DFT results

YOs2 [Fd-3m, No. 227]
functional: DFT (PBE)
calculated band gap: 0.0 eV
experiment: YOs2 (P63/mmc): band gap = 0 eV (a metal, no gap)